| Compound | Space group | System | lab value | Theory | Remark | Result |
|---|---|---|---|---|---|---|
| LuAl3O6 | R3 | - | - | DFT (PBEsol) | - | electron effective mass 0.37 m_e |
| Ba2AlTaO6 | Fm-3m | started as Fm-3m | - | r2SCAN+D3(BJ) | - | VRH Poisson's ratio 0.250; longitudinal wave velocity of the polycrystalline aggregate 6.550 km s⁻¹; shear sound speed (polycrystalline) 3.782 km s⁻¹; elastic-constant Debye temperature T_D 537.7 K |
| TaTiS2Se2 | - | sheet | - | DFT (PBEsol) | - | ⟨d_NN⟩ 2.474 Å; out-of-plane distance between the outermost atoms 3.416 Å; unit-cell edge length a 3.354 Å; lattice parameter b 5.793 Å; mean bond length between the Ti site and its 6 nearest neighbours 2.501 Å |
| NaEuTl₂ | P4/mmm, tetragonal | - | - | DFT (PBEsol) | - | N(E_F) 0.821 states/eV per atom; maximum atom-resolved spin moment 6.800 μ_B |
| Ni2NBr | P3m1 | - | - | PET-OMat-S (machine-learned potential) | - | min. optical phonon freq. at Γ (imag. as negative) -55.38 cm-1 |
| WReSe₄ | P2₁/m, monoclinic | - | - | PET-OMAD-S (machine-learned potential) | doubtful: it includes the strain energy of another functional's geometry | formation energy -0.40 eV atom⁻¹ |
| Ga₆N₅P | P3m1, trigonal | - | - | PET-OMAD-S (machine-learned potential) | - | min. optical phonon freq. at Γ (imag. as negative) 61.31 cm-1 |
| Sr₂BiNbO₆ | Pmm2, orthorhombic | - | - | MS2 | doubtful | hole eff. mass (directional harmonic avg.) 1.109 m_e |
| SnIn | Imma, orthorhombic | - | - | DFT (PBEsol) | - | average volume per atom 25.8 Å3/atom |
| HfSiO4 | F-43m | - | - | DFT (LDA) | - | electron effective mass 0.53 m_e |
| Fe₃Sb | Pm3̄m, cubic | - | - | DFT (PBE) | - | near-Fermi-level density of states (DOS, window half-width ≈ 0.2 eV) 0.875 states/eV per atom; average v_F 3.210 10⁵ m/s; spin polarization near the Fermi level -43.04 %; maximum atom-resolved spin moment 2.533 μ_B |
| Ga4SeS3 | P3m1 | - | - | PET-MAD-S 1.6+D3(BJ) (machine-learned potential) | - | average volume per atom 22.1 Å3/atom |
| Hg₃SSeTe | P3m1, trigonal | - | - | Stillinger-Weber (force field) | without LO-TO splitting | highest phonon wavenumber at q = 0 (without LO–TO splitting) 329 cm-1 |
| Sn₃GeO₈ | P2, monoclinic | +2% strain applied along the [010] axis | - | DFT (PBE) | doubtful | hole eff. mass (directional harmonic avg.) 0.526 m_e |
| MgHg₂Zn₂O₅ | C2/m, monoclinic | - | - | AM05 | - | formation energy -1.16 eV atom⁻¹ |
| AlN | F-43m | - | band gap = 5.34 eV (zinc blende, indirect) | hybrid DFT (HSE06) | - | calculated band gap 4.57 eV |
| Cr₄Al₁₃As₄ | F4̄3m, cubic | - | - | DFT (PBE) | - | average volume per atom 16.1 Å3/atom |
| SnGeSi₂O₈ | Pmmm, orthorhombic | - | - | DFT (PBEsol) | - | calculated band gap 2.30 eV |
| LiBiCl₆ | R3̄, rhombohedral | +1% strain applied along the [0001] axis | - | PET-OMat-S (machine-learned potential) | without LO-TO splitting | highest phonon wavenumber at q = 0 (without LO–TO splitting) 258 cm-1 |
| beta-BeO | - | under biaxial strain of -1% in the (001) plane | - | Tersoff (force field) | - | energy difference ΔE with respect to the unstrained lattice 3.026 meV per atom; direction-averaged in-plane stress σ_ip (positive for tension) -6.214 GPa |
| Pb₃GeTe₄ | P4/mmm, tetragonal | - | - | DFT (LDA) | - | calculated band gap 0.36 eV |
| Ca2In3As3 | P4mm | +1% uniaxial strain along [110] | - | DFT (PBEsol) | - | average volume per atom 23.2 Å3/atom |
| CdZnBr₄ | - | two-dimensional structure | - | hybrid DFT (HSE06) | - | calculated band gap 4.53 eV |
| YSc2N3 | P-3m1 | - | - | DFT (PBE) | - | average volume per atom 12.6 Å3/atom |
| FeMoPBi | P3m1, trigonal | - | - | DFT (PBEsol) | - | formation energy -0.03 eV atom⁻¹ |
| Zn₃STe₂ | P3m1, trigonal | - | - | DFT (PBEsol) | - | unit-cell edge length a 4.135 Å; cell length c 10.11 Å; density ρ 5.360 g/cm^3; ⟨d_NN⟩ 2.472 Å |
| Rb₂KInF₆ | Fm3̄m, cubic | - | a = 9.091 Å (298 K, X-ray powder diffraction) | DFT (r2SCAN) | - | unit-cell edge length a 9.126 Å; density ρ 3.835 g/cm^3; ⟨d_NN⟩ 2.349 Å |
| CdTe | P6422 | -2% uniaxial strain along [0001] | CdTe (F-43m): band gap = 1.4 eV (p-type electrode) | SCAN | - | calculated lowest direct bandgap 0.315 eV |
| GeSe | - | two-dimensional structure | - | r2SCAN+rVV10 | - | E_vac − E_VBM 4.36 eV |
| Cs₂S₃ | Cmc2₁, orthorhombic | - | - | DFT (LDA) | - | min. optical phonon freq. at Γ (imag. as negative) 34.56 cm-1 |
| CdHgTe₂ | P4̄m2, tetragonal | -1% strain applied along the [100] axis | - | PET-MAD-S 1.6 (machine-learned potential) | - | min. optical phonon freq. at Γ (imag. as negative) 15.20 cm-1 |
| CaZnGeSe₃ | P6̄, hexagonal | - | - | DFT (PBE) | without LO-TO splitting | highest phonon wavenumber at q = 0 (without LO–TO splitting) 176 cm-1 |